When monoclinic ordered W0.25Mo0.75Te2 (#6) (uniaxially strained by +0.5% along [010]) is calculated with PBE+D3(BJ), the volume is 24.4 Å³/atom. When marcasite-type OsP2 (Pnnm) (+1.6% uniaxial strain along [010]) is calculated with r2SCAN, the volume is 14.9 Å³/atom. Experimentally, unstrained OsP2 (Pnnm) has a volume of 14.64 Å³/atom (diffraction). When NbOI2 (C2) (-3% uniaxial strain along [001]) is calculated with LDA (remark: doubtful), the volume is 25.5 Å³/atom. When tetragonal ordered Sc0.5Ga0.25Al0.25N (#123) is calculated with PET-OMat-S+D3(BJ) (machine-learned potential), the volume is 10.2 Å³/atom.